- B2 CoGa (Pm-3m, cubic): RPBE calculated band gap 0.00 eV
- rock-salt NbC, -1.6% (001) biaxial strain: PBE+SOC calculated band gap 0.00 eV [measured: unstrained NbC (Fm-3m): band gap 0 eV (a metal, no gap)]
- LiBaF3 (Pm-3m), +2% uniaxial strain along [001]: WC calculated band gap 6.41 eV [measured: unstrained LiBaF3 (Pm-3m): optical gap 10.08 eV (single crystal, VUV absorption edge)]
- SrCa3F8 (Pm-3m, cubic): PBE0@PBE calculated band gap 10.13 eV
- wurtzite GaN, -1.5% (0001) biaxial strain: HSE06@PBE calculated band gap 3.30 eV [measured: unstrained GaN (hexagonal, P63mc): band gap 3.4 eV]
- rhombohedral perovskite LaAlO3, at a pressure of 12 GPa: HSE06@PBE calculated band gap 5.54 eV [measured: LaAlO3 (rhombohedral perovskite, R-3c) at ambient pressure: band gap 5.5 eV (single crystal, 300 K, VUV optical absorption)]
- CaZn2Sb2 (P-3m1, trigonal): WC calculated band gap 0.00 eV [measured: band gap 0.26 eV (polycrystal, thermal gap from the Seebeck maximum)]
- smithsonite (ZnCO3) (R-3c), at 2.5 GPa: PBE calculated band gap 3.68 eV